{"compound": "CdTe", "system": "(10-10) film, about 12 Å thick", "method": "HSE06@PBE", "theoretical band gap [eV]": 2.0}
{"compound": "TiTaRe2", "space_group": "Fm-3m", "system": "(110) surface, 6.7 Å film", "method": "PBE", "⟨dNN⟩ [Å]": 2.690, "distance between the top and bottom atomic planes of the slab [Å]": 4.489, "shortest interatomic distance [Å]": 2.665}
{"compound": "Ca3 Ge1 O1", "space_group": "Imma", "experiment": "a = 6.69, b = 9.45, c = 6.69 Å (powder X-ray diffraction, on the paper's own axes)", "method": "PBEsol", "lattice parameter along the a axis [Å]": 6.600, "b-axis lattice constant [Å]": 9.334, "c-axis lattice parameter [Å]": 6.623, "density [g cm⁻³]": 3.400, "⟨dNN⟩ [Å]": 2.489, "mean O–neighbor distance (6 nearest neighbors) [Å]": 2.345}
{"compound": "ordered Hf₀.₅Zr₀.₅S₂", "space_group": "P3̄m1", "system": "Sb substitutional on Zr (Sb_Zr), 1 in every 4 substituted", "method": "r2SCAN+rVV10", "remark": "doubtful: it includes the strain energy of another functional's geometry", "substitutional energy [eV]": 5.2}
{"compound": "Cl2 I1 Li3", "space_group": "I4/mmm", "system": "(100) facet, 5.8 Å thick", "method": "HSE06", "remark": "doubtful: the cell's symmetry or starting geometry may have kept it from a lower structure", "theoretical band gap [eV]": 3.5}
{"compound": "O4 Ti1 V1", "space_group": "Cmmm", "system": "(010) facet, 13.0 Å thick", "method": "BLYP", "magnetic moment [μB/atom]": 0.2}
{"compound": "Lu1 N1", "space_group": "Fm3̄m", "experiment": "formation enthalpy = -72.2 kcal/mol (NaCl type)", "method": "PBE+D3(BJ)", "ΔHf [eV/atom]": -2.1}
{"compound": "Cu1 Li1 O1", "space_group": "I4/mmm", "method": "PBE", "theoretical largest gap near EF [eV]": 1.485, "theoretical HOMO-LUMO energy gap ΔEHL [eV]": 1.485}
{"compound": "ordered Hf₀.₂₅Ti₀.₇₅N", "space_group": "Cmmm", "system": "biaxial ε∥ = +1% in (001) ∥ {110}_cubic", "method": "PBE", "DOS within ~0.4 eV of EF [states/eV per atom]": 0.418}
{"compound": "Nb1 P1", "space_group": "I4₁md", "system": "neutral P vacancy (V_P), periodic cell with 36 atoms", "method": "PBEsol", "average outward breathing displacement of the defect's nearest neighbours [Å]": 0.005, "maximum host-atom displacement Δr_max [Å]": 0.048}
{"compound": "Mo2 Nb2 W3", "space_group": "C2/m", "system": "(100) facet, 4.9 Å thick", "method": "LDA", "DOS within ~0.2 eV of EF [states/eV per atom]": 1.387}
{"compound": "Al1 Ga1 In1 P3", "space_group": "Cm", "system": "(010) facet, 3.9 Å thick", "method": "HSE06@PBE", "ionization potential [eV]": 6.2}
{"compound": "rutile (TiO₂)", "system": "(001) facet, 8.8 Å thick", "experiment": "TiO2 (rutile, P42/mnm): mean surface energy = 2.2 J/m² (anhydrous surface)", "method": "Buckingham (force field)", "surface energy per unit area [J m⁻²]": 2.4}
{"compound": "Nb1 O4 Ti1", "space_group": "Cmmm", "system": "(100) facet, 13.4 Å thick", "method": "r2SCAN", "work function Φ [eV]": 4.8}
{"compound": "Sn3Ge2SiN8", "space_group": "Pm", "system": "neutral Sn-on-Ge antisite (site 1 of 2), 28-atom cell, from the pure elements", "method": "PET-OMat-S (machine-learned potential)", "formation energy [eV]": 0.6}
{"compound": "MnP-type RhGe", "system": "(001) facet, 9.7 Å thick", "method": "PBE", "work function Φ [eV]": 4.5}
{"compound": "Al1 C1 Ta1 Ti1", "space_group": "P3̄m1", "system": "(112̄0) facet, 6.2 Å thick", "method": "PBE", "⟨dNN⟩ [Å]": 2.230, "distance between the top and bottom atomic planes of the slab [Å]": 4.618, "shortest interatomic distance [Å]": 1.987}
{"compound": "TaNbP2", "space_group": "Imm2", "system": "neutral Nb vacancy, 32-atom cell, from the pure elements", "method": "PET-OMAD-S (machine-learned potential)", "formation energy [eV]": 3.7}
{"compound": "Ca4 O8 Pb1 Sn1", "space_group": "P2/m", "method": "PBE", "bulk modulus [GPa]": 110}
{"compound": "monoclinic HfO2", "space_group": "P21/c", "system": "(001) surface, 5.3 Å film", "method": "r2SCAN", "remark": "doubtful: a label or description may not fit the structure that was computed", "ionization potential [eV]": 7.4}
{"compound": "chalcopyrite CuInSe₂", "space_group": "I4̄2d", "system": "(110) facet, 8.3 Å thick", "method": "r2SCAN", "remark": "doubtful: it includes the strain energy of another functional's geometry", "surface energy per unit area [J m⁻²]": 0.4}
{"compound": "Bi2 Pd3 Se2", "space_group": "C2/m", "method": "PBE", "DOS within ~0.4 eV of EF [states/eV per atom]": 0.342}
{"compound": "Co2ZrSi2", "space_group": "I4/mmm", "system": "(100) surface, 7.4 Å film", "method": "PBEsol", "work function Φ [eV]": 4.6}
{"compound": "ordered Ga₀.₄Al₀.₆", "space_group": "Immm", "system": "(010) facet, 4.1 Å thick", "method": "rSCAN", "work function Φ [eV]": 4.5}